Crystal	Space group	experiment	Functional	Remark	Result
LaCrO3	R-3c	volume = 11.79 Å³/atom (diffraction)	PBE	not the ground state	cell volume per atom 12.0 Å^3/atom
HfVSiGe	Pmm2	-	PBE	doubtful: it includes the strain energy of another functional's geometry	enthalpy of formation -0.25 eV/atom